According to MACE-MPA-0+D3(BJ) (machine-learned potential), PAsO₄ in Pnma has a volume of 12.9 Å³/atom. In experiments on it, the volume is 12.71 Å³/atom (diffraction).
According to PET-OMAD-S (machine-learned potential), TiPdSi₂ in Pmc2₁ has a volume of 14.5 Å³/atom.
At the GGA-PBEsol level, CrMnAs₂ in Pmc2₁ shows a volume of 13.8 Å³/atom.
At the DFT-LDA level, PbGeCSi in P3m1 shows a volume of 18.6 Å³/atom.
According to SevenNet-l3i5 (machine-learned potential), Ca₄Zr₄S₇O₅ in P1 has a volume of 19.7 Å³/atom.
According to MACE-MPA-0+D3(BJ) (machine-learned potential), Mg₂Zn₃O₅ in C2/m has a volume of 9.7 Å³/atom.
At the MACE-MPA-0+D3(BJ) (machine-learned potential) level, HfPtS₄ in P2/m shows a volume of 19.9 Å³/atom.
According to PET-OMAD-S (machine-learned potential), SnSi₃ in Pmma has a volume of 22.9 Å³/atom.